PtIn6Ga2O8 (space group Fm-3m) | r²SCAN | volume 14.8 Å³/atom
Rb2HgBrCl3 (space group Immm) | r²SCAN+rVV10 | volume 33.5 Å³/atom
RhPtCuGa (space group F-43m) | r²SCAN | volume 13.4 Å³/atom
Rh3PtZn4 (space group P4/mmm) | r²SCAN | volume 13.5 Å³/atom
C20H30F6FeP (space group C2/m) | r²SCAN+rVV10 | volume 8.6 Å³/atom
BaPt (space group P63/mmc) | r²SCAN | volume 30.5 Å³/atom [expt.: volume = 30.01 Å³/atom (293 K, diffraction)]
Ni2Rh2AsP (space group P4mm) | r²SCAN | volume 12.5 Å³/atom
AuZnAl (space group F-43m) | r²SCAN | volume 18.1 Å³/atom